Computed values

At the TPSS level, the (11-20) surface of Pb2SSe [P3m1] (6.3 Å film) (remark: doubtful: it includes the strain energy of another functional's geometry) shows an E_surf of 0.45 J m-2.

According to PET-OMat-S (machine-learned potential), a neutral Zr-on-Ru antisite in B2 ZrRu [Pm-3m] (32-atom cell, Zr-rich) has an energy of formation of 1.17 eV.

At the LDA level, CoPt2NiSi4 [Pm] shows a density of states N(E) averaged over approximately EF ± 0.4 eV of 0.268 states/eV per atom.

At the LAK level, the (010) surface of Al5P2As2Sb [Imm2] (6.0 Å film) (remark: doubtful: it includes the strain energy of another functional's geometry) shows an E_surf of 0.91 J m-2.

According to GFN1-xTB (tight binding), InGa2Al3As4P2 [P1] has a bulk elastic modulus of 54 GPa.

According to optB88-vdW, Cl on the O site (next to 4 Zn) in MgZn5O6 [P2] (1 in 12) has a calculated widest band gap in the vicinity of the Fermi level of 1.068 eV and a calculated electronic gap between occupied and empty levels of 0.000 eV.

According to rev-vdW-DF2, W3MoS5TeSe2 [Pm] has a calculated density of 7.664 g/cc, an average nearest-neighbor distance of 2.460 Å, an a of 5.596 Å, a b lattice parameter of 3.244 Å, a length of lattice vector c of 13.05 Å and a conventional unit cell angle β of 90.98 degrees.

According to GGA-PBE, MnAuSb [F-43m] (remark: not the ground state) has a density of states N(E) averaged over approximately EF ± 0.4 eV of 0.498 states/eV per atom, a degree of spin polarisation around EF of -41.44 % and a maximum local spin moment of 4.143 μB. When it is measured, the ordered moment is 4.2 μB (for Mn).

According to GGA-PBEsol, neutral antisite Rh on the Cu sublattice (next to 8 Al, 5 Cu and 1 Rh) in RhCu5Al6 [Pmmm] (24-atom cell) has a density of states N(E) averaged over approximately EF ± 0.4 eV of 0.250 states/eV per atom.

At the PET-MAD-S 1.6 (machine-learned potential) level, WTiO4(010) surface [Cmmm] (3.5 Å film) shows an E_surf of 1.33 J m-2.

According to PBE+D3, Al7Ga2P3As6 [Cm] has a harmonic mean of the directional hole effective masses of 0.247 mₑ.

At the GGA-PBEsol level, a sheet of InAl2P3 [P3m1] (2 layers) shows a calculated bandgap of 0.00 eV.

According to revPBE, MoFeGa(100) surface [I4mm] (7.1 Å film) (remark: doubtful: it includes the strain energy of another functional's geometry) has an E_surf of 2.57 J m-2.

At the TASK level, Zn4Se3Te [P1] shows a harmonic mean of the directional hole effective masses of 0.372 mₑ.

At the rev-vdW-DF2 level, Si substituting for Ga in InGaSe2 [P4/mmm] (25% Si) shows a density of states N(E) averaged over approximately EF ± 0.4 eV of 0.358 states/eV per atom.

According to rVV10, Nb2Mo2Se3S3 [Pm] has a density of states N(E) averaged over approximately EF ± 0.4 eV of 0.415 states/eV per atom.

According to HSE06@PBE, magnesium oxide(001) surface (6.3 Å film) has a calculated Eg^dir of 5.066 eV. When bulk MgO (magnesia, Fm-3m) is measured, the band gap is 7.8 eV.

At the GGA-PBEsol level, Ti2TaMo3(010) surface [Cmmm] (9.2 Å film) shows an E_surf of 2.49 J m-2.

At the SevenNet-0 (machine-learned potential) level, the neutral Ni vacancy in CoNiSi4 [P4/mmm] (24-atom cell, from the pure elements) shows an energy of formation of 1.91 eV.

At the EAM (force field) level, Fe2CoNi [Pmma] shows a cell volume per atom of 11.4 Å³ per atom.

At the GGA-PBEsol level, a neutral Sc vacancy in Y3Sc4GaN8 [Pmmm] (32-atom cell) shows an average outward displacement of the defect's nearest neighbors of 0.207 Å and a max. displacement of host atoms of 0.311 Å.

At the PET-OMat-S (machine-learned potential) level, CdGeSn4S3Se3 [P2/m] shows an E_f of -0.38 eV atom⁻¹.

According to GGA-PBE, neutral H in an interstitial position in HfTiC2 [R-3m] (28-atom cell, from the pure elements) has an energy of formation of 0.65 eV.

According to GGA-PBE, Ni on the Cu site in LiOs2CuO6 [R32] (1 in 4) has a substitution energy of 0.05 eV.

At the GGA-PBEsol level, YGe3(001) surface [Cmcm] (7.8 Å film) shows an E_surf of 1.07 J m-2.

At the GGA-PBE level, RuGe [Pm-3m] shows a cell volume per atom of 14.0 Å³ per atom.

According to GGA-PBE, NiCuZn2(110) surface [P4/mmm] (3.8 Å film) has a density of states N(E) averaged over approximately EF ± 0.2 eV of 0.445 states/eV per atom.

At the LDA level, Sb on the Si site (site 4 of 4) in Zr3Si5C8 [P-4] (1 in 10) shows an a of 4.694 Å, a length of lattice vector c of 8.967 Å and a ΔV/V (per-atom volumes) of 2.324 %.

At the r²SCAN level, cinnabar CdTe [P3121] (remark: doubtful: it includes the strain energy of another functional's geometry) shows an E_f of -0.46 eV atom⁻¹. In the lab, CdTe (zincblende, F-43m) shows a formation enthalpy of -100.5 kJ/mol, or -0.5208 eV/atom (298.15 K).

At the GGA-PBE level, Zr4CN3(010) surface [C2/m] (8.0 Å film) shows a density of states N(E) averaged over approximately EF ± 0.2 eV of 0.557 states/eV per atom.

According to PBE+D3(BJ), Ga3AlN4 [Pm] has a calculated widest band gap in the vicinity of the Fermi level of 2.230 eV and a calculated electronic gap between occupied and empty levels of 2.230 eV. When Al0.25Ga0.75N (alloy) is measured, the optical gap is 4.2 eV (film, nanostructure, 10 K, approximate absorption edge, waveguide layer in GaN quantum dot heterostructure, photoluminescence excitation).

According to r²SCAN, Hf2Sn2S5Se2Te [P1] (remark: doubtful: it includes the strain energy of another functional's geometry) has an E_f of -0.98 eV atom⁻¹.